Computed values

We ran PET-MAD-S 1.6 (machine-learned potential) on anti-ReO3 Cu3N (-2.4% strain applied along the [001] axis) (remark: without LO-TO splitting) and found that its highest optical phonon frequency at Γ is 780 1/cm. As measured, Cu3N (cubic anti-ReO3, Pm-3m) has a highest zone-centre phonon of 629.1 cm⁻¹ (film, FTIR reflectivity and transmissivity).
When GaCuS2 (space group P4/mmm) is calculated with CHGNet 0.3.0 (machine-learned potential) (remark: without LO-TO splitting), the highest optical phonon frequency at Γ is 243 1/cm. Experiment gives GaCuS2 (chalcopyrite, I-42d) a highest zone-centre phonon of 372 cm⁻¹ (Raman spectroscopy).
We ran MACE-MPA-0 (machine-learned potential) on NbTaKNaO6 (space group R3) (remark: without LO-TO splitting) and found that its highest optical phonon frequency at Γ is 768 1/cm.
We ran DFT-PBE on B2 ZnY (space group Pm-3m) (under biaxial strain of -1% in the (111) plane) (remark: without LO-TO splitting) and found that its highest optical phonon frequency at Γ is 161 1/cm.
We ran PET-MAD-S 1.6 (machine-learned potential) on AuPd (space group R-3m) (remark: without LO-TO splitting) and found that its highest optical phonon frequency at Γ is 188 1/cm.
When RuPd (space group P4/mmm) is calculated with DFT-PBEsol (remark: without LO-TO splitting), the highest optical phonon frequency at Γ is 216 1/cm.
When rock salt ZrN is calculated with RPBE (remark: without LO-TO splitting), the highest optical phonon frequency at Γ is 464 1/cm.
We ran DFT-r2SCAN on Al2InSc2N5 (space group R-3m) (+2% strain applied along the [0001] axis) (remark: without LO-TO splitting) and found that its highest optical phonon frequency at Γ is 724 1/cm.
When W4K3O12 (space group Im-3m) is calculated with DFT-PBEsol (remark: without LO-TO splitting), the highest optical phonon frequency at Γ is 814 1/cm.
When Ta2SiGe (space group Pmmm) is calculated with PET-OMAD-S (machine-learned potential) (remark: without LO-TO splitting), the highest optical phonon frequency at Γ is 356 1/cm.
When a sheet of MoWS4 is calculated with Stillinger-Weber (force field) (remark: without LO-TO splitting), the highest optical phonon frequency at Γ is 498 1/cm.
We ran DFT-PBE on Ga3LuO6 (space group R3) (remark: without LO-TO splitting) and found that its highest optical phonon frequency at Γ is 626 1/cm.
When Ga5In3P8 (space group P3m1) is calculated with GFN1-xTB (tight binding) (remark: without LO-TO splitting), the highest optical phonon frequency at Γ is 379 1/cm.
We ran DFT-PBEsol on hexagonal La2O3 (space group P-3m1) (-0.75% strain applied along the [1-100] axis) (remark: without LO-TO splitting) and found that its highest optical phonon frequency at Γ is 439 1/cm. In experiments on unstrained La2O3 (P-3m1), the highest zone-centre phonon is 408 cm⁻¹ (single crystal, Raman spectroscopy).
When Sc2AlN3 (space group P-3m1) is calculated with SevenNet-l3i5 (machine-learned potential) (remark: without LO-TO splitting), the highest optical phonon frequency at Γ is 784 1/cm.
When Hg2SeTe (space group P3m1) (+2% uniaxial strain along [11-20]) is calculated with SevenNet-0 (machine-learned potential) (remark: without LO-TO splitting), the highest optical phonon frequency at Γ is 143 1/cm.